- kesterite-type Cu2ZnSiTe4: the study of doping limits (r2SCAN, against HSE06's band edges) p-type doping limit above the VBM -0.09 eV, E_CBM − E_pin for n-type doping 0.82 eV
- hexagonal CaGa2P2 in P6_3/mmc: r2SCAN+rVV10 G-modulus 54 GPa, Young's modulus of elasticity 131 GPa
- rhombohedral SnSb2Te4 in R-3m: HSE06+D3 average volume per atom 30.4 Å³ per atom; vs lab value: volume 31.94 Å³/atom (diffraction)
- hexagonal YNi3ZnAl in P-62m: r2SCAN meta-GGA magnetic moment per atom 0.00 Bohr magnetons per atom
- monoclinic Li4Sr3Ge2N6 in C2/m: derived from a search for surface states (r2SCAN) surface band gap as a percentage of the bulk gap at the semi-local level 67 %
- KGaTe2 in I-42d: HSE06+D3 calculated band-gap energy 2.15 eV
- Zr4RhGa in I422: r2SCAN meta-GGA formation enthalpy -0.55 eV per atom
- rhombohedral Mo3C2 in R-3c: GGA-PBEsol formation enthalpy -0.14 eV per atom; vs lab value: Mo3C2 (phase not stated): formation enthalpy -64 kJ/mol
- orthorhombic ScGeSe3 in Cmc2_1: r2SCAN+rVV10 density ρ 4.92 g cm⁻³, formation energy ΔEcp relative to the most competing phases 99 meV/atom, cohesive energy per atom 4.30 eV per atom, total DOS at the Fermi energy 0.22 per eV per atom
- hexagonal Ir2Si3 in P6_3/mmc, (10-10) slab: r2SCAN meta-GGA work function φ 4.92 eV
- thiourea (CH4N2S) in Pnma: r2SCAN+rVV10 bulk modulus B0 12 GPa; vs lab value: bulk modulus 7.56 GPa (single crystal, 293 K, from the ultrasonic elastic constants of Haussühl & Pähl)
- La2GaN3 in C2/c: r2SCAN meta-GGA bulk modulus B0 132 GPa
- trigonal SrCa2O3 in P-3m1: r2SCAN+rVV10 density ρ 4.06 g cm⁻³, formation energy ΔEcp relative to the most competing phases 25 meV/atom, cohesive energy per atom 5.66 eV per atom
- Ca2Pd6Sb in C2/m, (001) surface: r2SCAN meta-GGA work function φ 3.90 eV
- orthorhombic Ir2Zn2B in Cmcm: r2SCAN meta-GGA density ρ 13.81 g cm⁻³, formation energy ΔEcp relative to the most competing phases -10 meV/atom, cohesive energy per atom 5.01 eV per atom, total DOS at the Fermi energy 0.24 per eV per atom
- orthorhombic Y2Hf2O7 in Imm2, spin polarisation off: r2SCAN meta-GGA formation enthalpy -3.81 eV per atom
- orthorhombic Ti2TaC3 in Pnma, isolated Sr solute atom: GGA-PBEsol enthalpy of solution of Sr substituting for Ti 5.03 eV, solution energy of Sr on the Ti site at saturation 5.15 eV, Sr_Ti defect relaxation volume ΔV_rel 12.2 Å3
- monoclinic Ge3AsTe6 in P2_1/m: r2SCAN+rVV10 bulk modulus B0 28 GPa
- Cr3GeN in P-421m: GGA-PBEsol bulk modulus B0 236 GPa
- tetragonal TaWN in P4/nmm, V_N^0: r2SCAN with the RPA's correction N vacancy formation energy with RPA correction 3.13 eV
- monoclinic La2Pd2Al in C2/c, (11-1) slab: r2SCAN meta-GGA work function φ 3.05 eV
- cubic Hg3BeTe4 in P-43m, Ag_i: r2SCAN+rVV10 (remark: may include the filling of a band) binding energy of a single interstitial Ag atom -1.49 eV
- tetragonal Zr4NbGa3 in I4/mcm, (001) slab: r2SCAN meta-GGA E_surf 1.89 J/m²
- orthorhombic Ca2WO5 in Pnma, (001) slab: r2SCAN+rVV10 (remark: a learned potential puts a cut that couldn't be used 0.20 J/m² lower; the crystal distorts in a learned potential) electron affinity at the semilocal level 1.75 eV, ionisation potential from a semi-local functional 4.96 eV
- monoclinic CsGaP in C2/m: HSE06 hybrid DFT calculated band-gap energy 0.91 eV
- hexagonal Cu3Si in P6_3/mmc, C_i: GGA-PBEsol binding energy of a single interstitial C atom -2.91 eV, change in cell volume induced by one extra carbon atom 8.5 Å3, change in total cell magnetisation on addition of one carbon atom 0.00 Bohr magnetons
- cubic Ti6SnBi in Pm-3: r2SCAN meta-GGA bulk modulus B0 108 GPa
- MnSc2O4 in Fd-3m: r2SCAN+U bulk modulus B0 157 GPa
- hexagonal GdZnGa in P6_3/mmc, (11-24) slab: r2SCAN meta-GGA E_surf 1.26 J/m²
- monoclinic AgMg2InS4 in Cm: DD-RSH-CAM with spin-orbit coupling calculated band-gap energy 2.51 eV
- tetradymite-type Bi2TeSe2: r2SCAN+rVV10 magnetic moment per atom 0.00 Bohr magnetons per atom
- triclinic CaGd4O7 in P-1: r2SCAN meta-GGA density ρ 7.23 g cm⁻³, formation energy ΔEcp relative to the most competing phases 38 meV/atom, cohesive energy per atom 6.77 eV per atom